* cubic BaF2, +1.5% uniaxial strain along [110]: DFT-PBEsol (remark: doubtful) hole mass (harmonic mean over directions) 3.943 m_e
* BeSO4 [I-4], +2.4% biaxial strain in the (001) plane: GLLB-SC (remark: doubtful) hole mass (harmonic mean over directions) 7.617 m_e
* zinc-blende GaP [F-43m], at 4 GPa: DFT-PBEsol hole mass (harmonic mean over directions) 0.220 m_e, shear modulus (Hill average) 54.93 GPa, Young's modulus (Hill average) 139.8 GPa, elastic constant C11 152.3 GPa, elastic constant C12 77.50 GPa [experiment: GaP (F-43m) at ambient pressure: shear modulus = 55.3 GPa (isotropic average of measured elastic constants), C11 = 141 GPa; GaP (cubic, F-43m) at ambient pressure: hole mass = 0.6 m_e, C12 = 63 GPa (single crystal, 298 K); GaP (zincblende, F-43m) at ambient pressure: Young's modulus = 142.9 GPa (isotropic polycrystal average)]
* antiperovskite Ca3NSb: DFT-PBEsol hole mass (harmonic mean over directions) 0.142 m_e, shear modulus (Hill average) 53.39 GPa, Young's modulus (Hill average) 124.6 GPa, elastic constant C11 135.2 GPa, elastic constant C12 26.07 GPa